compound	space group	case	method	remark	result	experimental value
rock-salt SrO	Fm-3m	+0.75% biaxial strain in the (001) plane	LDA	-	atomic volume 16.6 Å³/atom	unstrained SrO (Fm-3m): volume = 17.01 Å³/atom (diffraction)
rock-salt strontium telluride	Fm3̄m, no. 225	-	PET-MAD-S 1.6 (machine-learned potential)	-	Tr(κL)/3 at room temperature 9.666 W/mK; average κL at room temperature (isotopically pure) 9.971 W/mK	-
ordered Sc₀.₅In₀.₅N	P3m1, no. 156	under biaxial strain of -3% in the (0001) plane	PBEsol	-	strain perpendicular to the (0001) plane 3.554 %	-
ScGaAl₂N₄	P4mm, no. 99	-	SevenNet-l3i5+D3(BJ) (machine-learned potential)	-	atomic volume 9.4 Å³/atom	-
3C-silicon carbide	F4̄3m, no. 216	under biaxial strain of +4.5% in the (110) plane	HSE06@PBE	-	theoretical lowest direct bandgap 5.015 eV	unstrained SiC (cubic, F-43m): smallest direct gap = 6.0 eV (300 K)
gold	-	-	MS2	-	atomic volume 16.9 Å³/atom	volume = 16.88 Å³/atom (293 K, diffraction)
Nb₂WCN₂	P3m1, no. 156	-	PBEsol	-	atomic volume 10.6 Å³/atom	-
TiCu	Pmma, no. 51	-	LDA	-	DOS near EF (about ±0.2 eV) 1.100 states/eV per atom; average electron speed at the Fermi level 2.865 10⁵ m/s; largest local magnetic moment (spin contribution) 0.000 μ_B	-
W₂Ge₃	I4/mmm, no. 139	-	LAK	doubtful: it includes the strain energy of another functional's geometry	E_f 0.42 eV atom⁻¹	-
cubic titanium carbide	-	-	PBEsol	-	atomic volume 9.9 Å³/atom	volume = 10.13 Å³/atom (diffraction)
SrCu₂P₂	I4/mmm, no. 139	at the lattice parameters of SrCu₂As₂	LDA	-	DOS near EF (about ±0.2 eV) 0.414 states/eV per atom	-
half-Heusler ScNiSb	-	-	LDA	-	atomic volume 17.6 Å³/atom	-
hexagonal magnesium diboride	-	-	WC	-	atomic volume 9.7 Å³/atom	volume = 9.68 Å³/atom (diffraction)
beta-cristobalite silica	I4̄2d, no. 122	(001)-plane biaxial strain: +2%, cell clamped out of plane	rSCAN	-	average electron effective mass 0.56 m0	SiO2 (amorphous): electron mass = 0.5 m_e (film, tunnelling effective mass, thermally grown thin oxide, Fowler-Nordheim tunnelling)
ordered Sc₀.₅Al₀.₅N	P3m1, no. 156	at the lattice parameters of GaAlN₂	GLLB-SC	-	direction-averaged hole mass mh (harmonic mean) 2.443 m0	-
bcc chromium	-	at 6 GPa	PET-OMAD-S (machine-learned potential)	-	K0 274 GPa	Cr (Im-3m) at ambient pressure: bulk modulus = 160 GPa (298 K)
zircon (ZrSiO₄)	-	-	PBEsol	without LO-TO splitting	highest phonon wavenumber at q = 0 (without LO–TO splitting) 999 1/cm	highest zone-centre phonon = 1008 cm⁻¹ (zircon, tetragonal, Raman spectroscopy)
antifluorite lithium telluride	-	uniaxially strained by +1.2% along [111]	PET-OMAD-S+D3(BJ) (machine-learned potential)	-	Tr(κL)/3 at room temperature 9.471 W/mK; phonon thermal conductivity κph in the plane normal to c at room temperature 9.236 W/mK; κL,c(300 K) 9.942 W/mK; average κL at room temperature (isotopically pure) 10.19 W/mK	-
zinc telluride	-	at 1 GPa	bond-order (force field)	-	atomic volume 26.9 Å³/atom	ZnTe (F-43m) at ambient pressure: volume = 28.22 Å³/atom (diffraction)
ZrTaC₂	P4/mmm, no. 123	-	PET-OMAD-S (machine-learned potential)	-	K0 261 GPa	-
tetragonal silicon disulfide	I4̄2d, no. 122	-	PBE	-	atomic volume 23.2 Å³/atom	volume = 21.34 Å³/atom (diffraction)
YMg	R-3m	-	PET-OMAD-S (machine-learned potential)	-	Poisson's ratio (Hill) 0.276; longitudinal sound speed in the polycrystalline material 4.423 km/s; S-wave velocity of the polycrystalline material 2.460 km/s; Debye temperature from elastic wave velocities 273.4 K	-
omega-titanium	-	uniaxially strained by +1% along [11̄00]	GFN1-xTB (tight binding)	-	atomic volume 18.3 Å³/atom	unstrained Ti (P63/mmc): volume = 17.66 Å³/atom (diffraction)
TiSiC₂	P3m1, no. 156	-	PBEsol	-	atomic volume 11.5 Å³/atom	-